First-principles data

[LDA] SrHfS3 (Pm-3m): volume = 23.0 Å³/atom
[PET-OMat-S (machine-learned potential)] intermetallic ScTaTi4 (F-43m): lowest optical phonon at the zone centre (negative if imaginary) = -109.2 cm⁻¹
[optB88-vdW] InBNP (P3m1): density of states within about 0.2 eV of the Fermi level = 0.201 states/eV per atom, mean Fermi velocity = 9.470 10⁵ m/s
[PBEsol] sodium lithium sulfide (Na3LiS4) (P-6m2), -3% uniaxial deformation along [0001], cell otherwise fixed: mean distance to the nearest neighbour = 2.462 Å, shortest distance from Li to its first shell of neighbours = 2.709 Å, longest distance from Li to its first shell of neighbours = 2.709 Å
[SCAN] In3PSb2 (Cmmm) (remark: doubtful: it includes the strain energy of another functional's geometry): energy relative to the I4/mmm order = 12.85 meV/atom
[r2SCAN+rVV10] Pb2MgS2Se (P-3m1), (0001) biaxial strain, ε = +2%: volume = 24.7 Å³/atom
[HSE06] PbS2O5 (P21/c), on the lattice of PbSe2O5: calculated smallest direct gap = 5.153 eV
[PBEsol] GeSi3 (P3m1), under 2 GPa: lowest optical phonon at the zone centre (negative if imaginary) = 74.97 cm⁻¹
[PBEsol] cristobalite-type BPO4 (I-4), +1.6% biaxial strain in the (001) plane: energy relative to the unstrained cell = 0.903 meV/atom, mean in-plane stress, positive in tension = 1.304 GPa
[PBE+U] Ag2MnGe2O6 (Fdd2): net moment = 0.46 μB/atom
[PET-OMAD-S (machine-learned potential)] yttrium indium gallium oxide (YInGa2O6) (Cm), uniaxial strain ε = -1.2% along [100]: energy relative to the unstrained cell = 0.639 meV/atom, uniaxial stress, positive in tension = -1.327 GPa
[PBE] Ga3N2Sb (P3m1): density = 5.857 g/cm³, mean distance to the nearest neighbour = 2.104 Å, lattice constant a = 3.205 Å, lattice constant c = 11.44 Å, mean distance from the N site to its 4 nearest neighbours = 1.975 Å
[r2SCAN] 19H-SiC (P3m1), (0001) biaxial strain, ε = +3%: volume = 10.9 Å³/atom; vs experiment: unstrained SiC (P3m1): volume 10.34 Å³/atom (diffraction)
[r2SCAN] CrTaO3F2 (Cmcm): net moment = 0.43 μB/atom
[rev-vdW-DF2] W2O3S3 (Cmm2): lattice constant a = 7.167 Å, lattice constant b = 8.984 Å, lattice constant c = 5.782 Å, density = 4.567 g/cm³, mean distance to the nearest neighbour = 1.991 Å, shortest distance from O to its first shell of neighbours = 1.724 Å
[PET-OMAD-S (machine-learned potential)] HfZrTiN3 (P-6m2): energy of formation = -1.87 eV/atom
[TPSS] Li5ZrNAs2 (P4/mmm): volume = 15.4 Å³/atom
[AM05] PbCdSeTe (R3m): energy of formation = -0.43 eV/atom
[HSE06@PBE] Ba2BiTaO6 (I4/m), -1.2% uniaxial strain along [001]: calculated band gap = 3.74 eV; vs experiment: Ba2BiTaO6 (R-3): band gap 3.2 eV (film, 40 nm, optical absorption)
[r2SCAN] scandium indium nitride (Sc2InN3) (P-3m1), uniaxial strain ε = -2% along [0001]: energy relative to the unstrained cell = 5.401 meV/atom, uniaxial stress, positive in tension = -7.286 GPa
[LDA] BiAsPI (P3m1): density of states within about 0.4 eV of the Fermi level = 0.379 states/eV per atom
[PBEsol] Ag2GeS3 (Cc) (remark: doubtful: the gap is so narrow that the bands may be inverted): hole mass (harmonic mean over directions) = 0.224 m_e
[PBE] intermetallic Na4MgAu (I422), (110) biaxial strain, ε = +1.5%: calculated band gap = 0.00 eV
[PET-MAD-S 1.6 (machine-learned potential)] sphalerite ZnSe, (001) biaxial strain, ε = +3.6%: energy relative to the unstrained cell = 14.16 meV/atom, mean in-plane stress, positive in tension = 2.670 GPa
[PBEsol] LuScO3 (R3m), +1.5% uniaxial strain along [0001] (remark: without LO-TO splitting): top optical phonon = 610 cm-1
[PBE] SnPO3 (P21/c): mean electron mass = 1.23 m_e
[HSE06] CrSBr, freestanding sheet: electron affinity = 5.32 eV
[MACE-MPA-0 (machine-learned potential)] lead titanium ruthenium oxide (Pb2TiRuO6) (P4/mmm) (remark: without LO-TO splitting): top optical phonon = 621 cm-1
[PBE+D3(BJ)] WSeTe (P63mc), -1.5% biaxial strain in the (0001) plane: lowest optical phonon at the zone centre (negative if imaginary) = 28.34 cm⁻¹, mean electronic relative permittivity = 15.24
[PBE] Ge2Sn2S2TeSe (Pmm2): energy of formation = -0.23 eV/atom
[PBE] SnGe2SiO8 (Pmmm), (001) biaxial strain, ε = -1.5%: longest distance from O to its first shell of neighbours = 1.967 Å, strain normal to the (001) plane = 0.366 %
[PBEsol] fluorite-type MgF2 (Fm-3m) (remark: without LO-TO splitting): top optical phonon = 393 cm-1; vs experiment: MgF2 (P42/mnm): highest zone-centre phonon 515 cm⁻¹ (polarized Raman scattering at room temperature)